rhombohedral LaAlO3 [R-3c], -4.5% biaxial strain in the (0001) plane by r²SCAN+D3(BJ)-ATM → volume 10.1 Å³ per atom [measured: unstrained LaAlO3 (R-3c): volume = 11.05 Å³/atom (diffraction)]
MgGaAlSe2Te2 [C2] by PBEsol → volume 28.2 Å³ per atom
ordered PtZr0.5Ti0.5S2Se2 [C2/m] by LDA → volume 19.4 Å³ per atom
CsHgZn3As3 (cesium mercury zinc arsenide) [Pmm2] by r2SCAN → volume 24.7 Å³ per atom
wurtzite AlAs, at 2 GPa by GAM → volume 23.3 Å³ per atom [measured: AlAs (F-43m) at ambient pressure: volume = 22.67 Å³/atom (diffraction)]
ordered Ga0.25Al0.75As0.75Sb0.25 [P3m1], -2.4% biaxial strain in the (0001) plane by HSE06 → volume 23.6 Å³ per atom
RuAl2 [Fddd], -0.5% biaxial strain in the (100) plane by HSEsol → volume 13.3 Å³ per atom
Zr2TiS2Se4 [P3m1] by LDA → volume 21.4 Å³ per atom
cassiterite (SnO2), +1.5% biaxial strain in the (100) plane by OFR2 → volume 12.3 Å³ per atom [measured: unstrained SnO2 (P42/mnm): volume = 11.92 Å³/atom (diffraction)]
SnSe (tin selenide) [Fmm2], at 2 GPa by rVV10 → volume 28.3 Å³ per atom [measured: SnSe (Fm-3m) at ambient pressure: volume = 27.27 Å³/atom (diffraction)]
SrZnOTe [P6_3mc] by r2SCAN → volume 23.6 Å³ per atom
ε-TaN [P-62m], at 6 GPa by r2SCAN → volume 11.2 Å³ per atom [measured: TaN (P-62m) at ambient pressure: volume = 11.34 Å³/atom (diffraction)]
TaGe (tantalum germanide) [Fm-3m] by MS2 → volume 17.4 Å³ per atom
Rb2MnF4 (rubidium manganese fluoride) [I4/mmm] by AM05 (remark: not the ground state) → volume 17.9 Å³ per atom
Li4CuBr5 (lithium copper bromide) [R3m] by PET-OMat-S (machine-learned potential) → volume 24.9 Å³ per atom
K2NaYI6 (potassium sodium yttrium iodide) [R3] by PBEsol → volume 42.1 Å³ per atom
Mg2CdCuS4 [R3m] by SG4 → volume 17.0 Å³ per atom
V2MoRu [P4/mmm] by r²SCAN+SOC → volume 13.8 Å³ per atom
HfZrSe2Te2 [Cm], +3% biaxial strain in the (100) plane by optPBE-vdW → volume 30.5 Å³ per atom
In3AlN2Sb2 [Pm] by PBEsol → volume 20.1 Å³ per atom
Au2SnSb (gold tin antimonide) [R-3m], +1.5% biaxial strain in the (11-20) plane by r²SCAN+rVV10 → volume 22.9 Å³ per atom
ScMg2Sb (scandium magnesium antimonide) [P4/mmm] by PET-OMAD-S (machine-learned potential) → volume 21.6 Å³ per atom
BNbO4 [F-43m] by MACE-MPA-0 (machine-learned potential) → volume 18.6 Å³ per atom [measured: BNbO4 (I41/amd): volume = 8.81 Å³/atom (diffraction)]
V3Te4 (vanadium telluride) [P6_3/m] by r2SCAN → volume 23.5 Å³ per atom [measured: V3Te4 (C2/m): volume = 22.29 Å³/atom (diffraction)]